DFT (PBE) run on SmSF [P4/nmm] finished: volume = 17.5 A^3/atom; vs lab value: volume 17.29 Å³/atom (diffraction)
r2SCAN meta-GGA run on MgGa2Se4 [I-4] finished: calculated band gap = 2.48 eV; vs lab value: band gap 2.96 eV (defect chalcopyrite-like, tetragonal, powder, 300 K, UV-Vis-NIR diffuse reflectance)